First-principles data

In the lab, AlAs (F-43m) shows a bulk modulus of 74 GPa (X-ray diffraction in a diamond anvil cell). According to GFN1-xTB (tight binding), AlAs has a bulk modulus B of 66 GPa.

According to LDA, fluorite-type LuH2 (Fm-3m) has a bulk modulus B of 105 GPa.

According to PET-OMat-S (machine-learned potential), GeCSn6 (No. 8) has a bulk modulus B of 42 GPa.

According to SevenNet-0 (machine-learned potential), LuScTa2O8 (No. 3) has a bulk modulus B of 155 GPa.